r²SCAN run on V6BaO11 [P63/mmc] finished: formation energy = -2.80 eV/atom
HISS run on manganese phosphorus triselenide [R-3], after r2SCAN+rVV10 structural relaxation finished: calculated band gap = 2.89 eV [lab value: band gap 2.29 eV (295 K, optical transmission)]
MS2 run on cristobalite-like boron phosphate finished: volume = 10.4 Å³/atom [lab value: volume 10.38 Å³/atom (diffraction)]
r²SCAN run on strontium nitrate [Pa-3] finished: lattice constant a = 7.768 Å [lab value: a = 7.83 Å (G2_1 type, cubic)]
r²SCAN run on cubic SrF2 [Fm-3m] finished: longitudinal speed of sound = 5.36 km/s, transverse speed of sound = 2.90 km/s, Debye temperature = 381 K [lab value: longitudinal speed of sound 5.248 km/s (fluorite, 295 K, Hill average of single-crystal constants, ultrasonic pulse), transverse speed of sound 2.844 km/s (fluorite, 300 K, Hill average of single-crystal constants, ultrasonic pulse), Debye temperature 380 K (from elastic constants, ultrasonic elastic constants at low temperature)]
optB88-vdW run on Au2Zr [I4/mmm] finished: formation energy = -0.64 eV/atom
mTASK run on orthorhombic barium bromide [Pnma], after r2SCAN+rVV10 structural relaxation finished: calculated least direct gap = 6.76 eV
r²SCANh run on sanmartinite (zinc tungstate), with r2SCAN cell and atomic positions finished: calculated band gap = 4.14 eV